Computed values

[r2SCAN+rVV10] MgBeTe2 [I-42d]: nearest neighbours (Be–Te) = 2.46 Å, nearest neighbours (Mg–Te) = 2.78 Å
[r²SCAN] Ag2ZnGa [No. 123]: field gradient Vzz (Ga) = -2.02 ×10²¹ V/m², field gradient's asymmetry (Ga) = 0.00, quadrupole coupling size (Ga) = 8.37 MHz, highest NQR line (Ga) = 4.19 MHz
[r²SCAN] BaPd3 [No. 166]: shear modulus = 29.7 GPa, Young's modulus = 80.5 GPa, Poisson ratio = 0.36, density = 9.30 g/cm³, hydrostatic bulk modulus = 93.1 GPa, universal anisotropy index = 0.43
[r²SCAN] BaGa3Sn [I4mm]: interband ε2 (0.5 eV) = 45, interband ε2 (0.75 eV) = 42, interband ε2 (1 eV) = 25, interband ε2 (1.25 eV) = 27, interband ε2 (1.5 eV) = 22, interband ε2 (2 eV) = 28
[r²SCAN] Nb14FePt [No. 123]: mean Bader basin volume (Nb) = 17.0 Å³, mean Bader basin volume (Fe) = 16.0 Å³, mean Bader basin volume (Pt) = 23.0 Å³
[r2SCAN+rVV10 shifted to the HSE06 gap] PuBr2Cl4 [No. 12]: refractive index at long wavelengths = 2.17, electronic permittivity = 4.71, refractive index at 589 nm = 1.94, birefringence at long wavelengths = 0.476, birefringence at 589 nm = 0.229, onset of direct absorption at 1 per μm = 1.11 eV
[r2SCAN+rVV10] Y6Bi5Sb [C2/m]: interband ε2 (0.5 eV) = 4.9, interband ε2 (0.75 eV) = 0.90, interband ε2 (1 eV) = 7.9, interband ε2 (1.25 eV) = 16, interband ε2 (1.5 eV) = 14, interband ε2 (2 eV) = 13
[r2SCAN+U+rVV10] K2NaMnBr5 [Cmc21]: net moment = 0.00 μB per atom
[r²SCAN] Sc2MgSi2 [P4/mbm]: unscreened plasma energy of free electrons = 2.80 eV, least unscreened plasma energy over polarisations = 2.50 eV, lowest plasmon = 15.45 eV, sunlight absorbed by an opaque piece = 50 %, daylight through a 10 nm film = 23 %, width of hyperbolic range = 0.00 eV
[r²SCAN] NbNi4Al3 [No. 166] (remark: metallic, and in good metals electrons carry most of the heat): bulk over shear modulus = 2.80, longitudinal sound speed = 6.33 km/s, transverse sound speed = 3.11 km/s, mean sound speed = 3.49 km/s, Debye temperature = 448 K, minimum lattice thermal conductivity = 1.3 W/(m K)
[r2SCAN+rVV10] C33H20 [No. 82]: volume = 10.5 Å³ per atom [lab value: volume = 11.39 Å³/atom (293 K, diffraction)]
[r2SCAN+rVV10] BaBiAs2 [C2/m]: computed band gap = 0.00 eV